First-principles data

Ho2Ba3P4S16 (Pbcn); HSEsol; atomic volume: 24.3 Å³/atom; vs expt.: volume = 24.58 Å³/atom (293 K, diffraction)
platinum; rev-vdW-DF2; atomic volume: 15.4 Å³/atom; vs expt.: volume = 15.09 Å³/atom (diffraction)
Ba3Zr2S7 (P42/mnm); LAK; atomic volume: 27.7 Å³/atom; vs expt.: volume = 26.32 Å³/atom (153 K, diffraction)
211 MAX phase AlTa2C; PBE0; atomic volume: 14.2 Å³/atom
cubic perovskite barium zirconate; PET-OMATPES (a learned potential that was trained on r²SCAN), at its own relaxed structure and not DFT's; atomic volume: 14.9 Å³/atom; vs expt.: volume = 14.73 Å³/atom (diffraction)
rutile MnF2 (P42/mnm); revTPSS; atomic volume: 13.2 Å³/atom; vs expt.: volume = 13.10 Å³/atom (diffraction)
hexagonal pentatitanium trisilicide; DFT-PBE; atomic volume: 15.5 Å³/atom; vs expt.: volume = 15.57 Å³/atom (diffraction)
geikielite (magnesium titanate) (R-3); BLYP; atomic volume: 10.8 Å³/atom; vs expt.: volume = 10.25 Å³/atom (diffraction)
AlB2-type lutetium diboride (P6/mmm); PET-MAD (a learned potential that was trained on r²SCAN), at its own relaxed structure and not DFT's; atomic volume: 11.0 Å³/atom; vs expt.: volume = 11.26 Å³/atom (diffraction)
LuSi (Cmcm); r²SCAN+rVV10; atomic volume: 19.6 Å³/atom
K3GdF6 (P21/c); DFT (LDA); atomic volume: 17.3 Å³/atom
In3Gd (Pm-3m); AM05; atomic volume: 24.2 Å³/atom
HfMo2 (Fd-3m); DFT (r2SCAN); atomic volume: 17.9 Å³/atom; vs expt.: volume = 17.90 Å³/atom (diffraction)
monoclinic chromium(II) sulfide; OFR2; atomic volume: 15.1 Å³/atom; vs expt.: CrS (P63/mmc): volume = 14.81 Å³/atom (diffraction)
Ir2Ho (Fd-3m); OFR2; atomic volume: 17.4 Å³/atom; vs expt.: volume = 17.51 Å³/atom (diffraction)
orpiment (arsenic trisulfide); optB86b-vdW; atomic volume: 22.9 Å³/atom; vs expt.: volume = 23.14 Å³/atom (diffraction)